DFT results

Crystal; Space group; System; Theory; Remark; Result; measured
Y4CoSi2; P-3; -; r²SCAN; -; "largest atomic moment 1.49 μB; magnetisation 0.09 T; size of the spin polarisation at Fermi level 38 %; lead of parallel spins over the best other order 8 meV per magnetic atom"; -
double perovskite Ba2MnWO6; -; -; r²SCAN+U; -; energy of formation -2.79 eV per atom; -
Ga; R-3m; NSP calculation; r²SCAN; -; volume 19.1 Å³ per atom; Ga (Cmcm): volume 18.68 Å³/atom (257 K, diffraction)
CaNi3Se4; Cmcm; -; r²SCAN; -; calculated least direct gap 0.39 eV; -
SrFe4V2O12; R-3; -; r²SCAN+U; -; "density 4.58 g/cm³; energy above competing phases 10 meV/atom"; -
LiMg2FeTe4; I-42m; -; r²SCAN; -; "shear modulus 11 GPa; Young's modulus 30 GPa"; -
CaCr2Bi2; P-3m1; -; r²SCAN; -; volume 28.1 Å³ per atom; -
Ba2SmMgN3; P21; -; r²SCAN; -; volume 19.6 Å³ per atom; -
Ru5B2; P63/mmc; -; r²SCAN; -; energy of formation -0.12 eV per atom; -
ScMoN2; P-1; -; r²SCAN; -; net moment 0.00 μB per atom; -
MnFe11B6; Fmm2; -; r²SCAN; -; net moment 1.58 μB per atom; -
KGeSe3; Cc; -; r²SCAN; -; net moment 0.00 μB per atom; -
Na12Mg2W3O17; P-1; -; r²SCAN+rVV10; -; "density 5.01 g/cm³; energy above competing phases 41 meV/atom; cohesive energy 4.93 eV/atom"; -
Cu20Zn3Be7O40; P3m1; -; HSE; -; calculated band gap 0.77 eV; -
PtSeO5; P21/c; -; r²SCAN+rVV10; -; calculated band gap 0.90 eV; -
Sm2Au9Al14; I4/mmm; -; r²SCAN; -; "density 8.68 g/cm³; energy above competing phases 3 meV/atom; states at Fermi level 0.35 per eV per atom"; -
FeWCl5; Ama2; -; r²SCAN+U+rVV10; -; volume 25.9 Å³ per atom; FeWCl5 (C2/c): volume 22.21 Å³/atom (298 K, diffraction)
NaZnBi6; R3m; -; r²SCAN; -; volume 33.4 Å³ per atom; -
LaMnCoSi2(102) slab; P4/nmm; -; r²SCAN; -; work function 3.95 eV; -
Fe7As17; C2/m; -; r²SCAN; -; energy of formation -0.06 eV per atom; -
BiGaO3; P1; -; r²SCAN; -; volume 13.0 Å³ per atom; -
columbite-type NiV2O6; -; -; r²SCAN+U; the magnetic order is undecided; "largest atomic moment 1.67 μB; magnetisation 0.26 T; lead of parallel spins over the best other order 0.0 meV per magnetic atom"; -
NiPdO3; C2/m; -; r²SCAN+U; -; calculated least direct gap 1.09 eV; -
ScVN2; Fd-3m; double counting: following, bands: r2scan, kelvin: 600; r²SCAN+DMFT at 600 K, paramagnetic; -; "paramagnet's gap by DMFT 0.0 eV; paramagnet's largest lasting local moment along one axis by DMFT 0.68 μB; largest instantaneous local moment along one axis by DMFT 1.82 μB"; -